We ran DFT-PBEsol on Bi1 F1 O2 Pb1 (P21/m, no. 11) (uniaxial [001] strain of +1.5%) (remark: without LO-TO splitting) and found that its highest Γ-point phonon frequency is 467 cm⁻¹.
When Au1 Br1 Cs2 (R-3m, no. 166) is calculated with DFT-PBEsol (remark: without LO-TO splitting), the highest Γ-point phonon frequency is 77 cm⁻¹.
We ran MACE-MPA-0+D3(BJ) (machine-learned potential) on C5 N4 (R3c, no. 161) (pressurized to 0.5 GPa) (remark: without LO-TO splitting) and found that its highest Γ-point phonon frequency is 2289 cm⁻¹.
We ran r²SCAN+D3(BJ) on Li2ZrCl6 (R-3) (remark: without LO-TO splitting) and found that its highest Γ-point phonon frequency is 352 cm⁻¹.
We ran DFT-r2SCAN on Al3 Nb2 Ta1 Ti3 W3 (Imm2, no. 44) (ε_biax = +2% in the (001) plane) (remark: without LO-TO splitting) and found that its highest Γ-point phonon frequency is 338 cm⁻¹.
When B1 Ca2 Co2 Si1 (Immm, no. 71) (ε_biax = -3% in the (100) plane) is calculated with DFT-PBEsol (remark: without LO-TO splitting), the highest Γ-point phonon frequency is 894 cm⁻¹.
When Mg2ZnC3N6 (C2/m) (at 16 GPa) is calculated with PET-MAD-S 1.6 (machine-learned potential) (remark: without LO-TO splitting), the highest Γ-point phonon frequency is 2218 cm⁻¹.
When Cd2Zn3S3Se2 (R3m) is calculated with Stillinger-Weber (force field) (remark: without LO-TO splitting), the highest Γ-point phonon frequency is 446 cm⁻¹.
We ran DFT-r2SCAN on Ge2 Pb1 (Imm2, no. 44) (using the SnGe2 cell parameters) (remark: without LO-TO splitting) and found that its highest Γ-point phonon frequency is 277 cm⁻¹.
We ran PET-MAD-S 1.6 (machine-learned potential) on Cl2 Tl2 Zn1 (I4/mmm, no. 139) (remark: without LO-TO splitting) and found that its highest Γ-point phonon frequency is 142 cm⁻¹.
We ran PET-OMAD-S (machine-learned potential) on Al3 As1 N1 P1 (P3m1, no. 156) (+2% [1-100] uniaxial strain, lateral dimensions fixed) (remark: without LO-TO splitting) and found that its highest Γ-point phonon frequency is 670 cm⁻¹.
We ran rVV10 on S5 Se1 Sn3 (R3, no. 146) (remark: without LO-TO splitting) and found that its highest Γ-point phonon frequency is 304 cm⁻¹.
When Ag2 Cd1 Ge1 S4 (I-42m, no. 121) (+2% [100] uniaxial strain, lateral dimensions fixed) is calculated with DFT-r2SCAN (remark: without LO-TO splitting), the highest Γ-point phonon frequency is 361 cm⁻¹.
We ran PET-OMat-S (machine-learned potential) on alpha-Sr2VO4 (I4/mmm, no. 139) (ε_biax = +1% in the (001) plane) (remark: without LO-TO splitting) and found that its highest Γ-point phonon frequency is 591 cm⁻¹. In the lab, unstrained Sr2VO4 (tetragonal K2NiF4-type, I4/mmm) shows a highest zone-centre phonon of 612 cm⁻¹ (ceramic, 13 K, infrared reflectivity).
We ran DFT-r2SCAN on Nb3Cu (Cmmm) (remark: without LO-TO splitting) and found that its highest Γ-point phonon frequency is 222 cm⁻¹.
We ran DFT (LDA) on ordered InSe2.5S0.5 (P1, no. 1) (remark: without LO-TO splitting) and found that its highest Γ-point phonon frequency is 298 cm⁻¹.
When Ag3 Na1 Se4 Sn1 (P-43m, no. 215) is calculated with DFT-PBEsol (remark: without LO-TO splitting), the highest Γ-point phonon frequency is 224 cm⁻¹.
We ran PET-OMat-S (machine-learned potential) on CdTi2C (R3m) (remark: without LO-TO splitting) and found that its highest Γ-point phonon frequency is 645 cm⁻¹.
When Cu3PSe4 (P-43m) is calculated with DFT-r2SCAN (remark: without LO-TO splitting), the highest Γ-point phonon frequency is 316 cm⁻¹.
We ran DFT-PBEsol on Si6 Ta1 V2 (C222, no. 21) (remark: without LO-TO splitting) and found that its highest Γ-point phonon frequency is 440 cm⁻¹.
We ran AM05 on Au1 Ba1 Pb3 (I4mm, no. 107) (remark: without LO-TO splitting) and found that its highest Γ-point phonon frequency is 130 cm⁻¹.
When Ag3 Cu3 Nb1 Ta1 (P4mm, no. 99) is calculated with PET-OMAD-S (machine-learned potential) (remark: without LO-TO splitting), the highest Γ-point phonon frequency is 232 cm⁻¹.
We ran DFT-PBEsol on Zn4S3Se (P-4m2) (remark: without LO-TO splitting) and found that its highest Γ-point phonon frequency is 326 cm⁻¹.
When ZnS (zinc(II) sulfide) (P3m1, no. 156) (+2% (10-10) biaxial strain, out-of-plane dimension fixed) is calculated with DFT-HSE06 (remark: without LO-TO splitting), the highest Γ-point phonon frequency is 329 cm⁻¹. When unstrained ZnS (F-43m) is measured, the highest zone-centre phonon is 278 cm⁻¹ (at 16 K, by Raman scattering).
We ran DFT-HSE06 on ordered TaGe0.5Si1.5 (P4mm, no. 99) (remark: without LO-TO splitting) and found that its highest Γ-point phonon frequency is 353 cm⁻¹.
We ran DFT-HSE06 on Au1 Ta1 (P4/mmm, no. 123) (remark: without LO-TO splitting) and found that its highest Γ-point phonon frequency is 146 cm⁻¹.
When Al2 C2 Ca1 (P-3m1, no. 164) is calculated with PET-OMAD-S (machine-learned potential) (remark: without LO-TO splitting), the highest Γ-point phonon frequency is 577 cm⁻¹.
We ran DFT-PBEsol on Pb1 S1 Se1 Sn1 (P2/m, no. 10) (ε_biax = -0.8% in the (010) plane) (remark: without LO-TO splitting) and found that its highest Γ-point phonon frequency is 205 cm⁻¹.
We ran DFT-r2SCAN on In3GaP2As2 (Amm2) (+3.38% shear strain between [100] and [010]) (remark: doubtful: the differences between the cells may be largely numerical noise or rounding; without LO-TO splitting) and found that its highest Γ-point phonon frequency is 329 cm⁻¹.
We ran DFT-HSE06 on Cu1 Ni1 Si2 Zr1 (I-4m2, no. 119) (remark: without LO-TO splitting) and found that its highest Γ-point phonon frequency is 507 cm⁻¹.
We ran SevenNet-l3i5 (machine-learned potential) on Al2 Ga1 Ir6 Zn3 (Immm, no. 71) (+2.4% shear, axes [001] and [010]) (remark: without LO-TO splitting) and found that its highest Γ-point phonon frequency is 322 cm⁻¹.
We ran rVV10 on Ge2 Sb2 Sn1 Te6 (R3m, no. 160) (pressurized to 6 GPa) (remark: without LO-TO splitting) and found that its highest Γ-point phonon frequency is 186 cm⁻¹.